First-principles data

Crystal	Space group	experiment	Theory	Volume [Å³/atom]
orthorhombic Sn<sub>2</sub>InMg<sub>5</sub>	Immm	-	r2SCAN meta-GGA	24
monoclinic SnRb<sub>3</sub>Br<sub>7</sub>	Cm	-	r2SCAN+rVV10	37
Ba4Zn3Si5	P-6m2	-	r2SCAN meta-GGA	27
orthorhombic Mn<sub>2</sub>Sc<sub>3</sub>Si<sub>3</sub>	Cmcm	-	r2SCAN meta-GGA	17
monoclinic PaNa<sub>3</sub>Ge<sub>2</sub>S<sub>6</sub>	C2/m	-	r2SCAN meta-GGA	22
orthorhombic Bi<sub>2</sub>Dy<sub>4</sub>S<sub>9</sub>	Pnma	-	r2SCAN meta-GGA	22
cubic CoFeTiGe	F-43m	-	r2SCAN meta-GGA	12
La5Mg24	I-43m	-	r2SCAN meta-GGA	26
CsAgBiF6	P1	-	r2SCAN meta-GGA	19
orthorhombic CuNaPO<sub>4</sub>	P2<sub>1</sub>2<sub>1</sub>2<sub>1</sub>	CuNaPO4 (P21/c): volume = 10.92 Å³/atom (297 K, diffraction)	r2SCAN meta-GGA	12
monoclinic CsMnF<sub>4</sub>·2H<sub>2</sub>O	C2/c	CsMnH4O2F4 (C2): volume = 12.92 Å³/atom (diffraction)	r2SCAN+U	13
orthorhombic BiGaInCa	Pmmm	-	r2SCAN+rVV10	26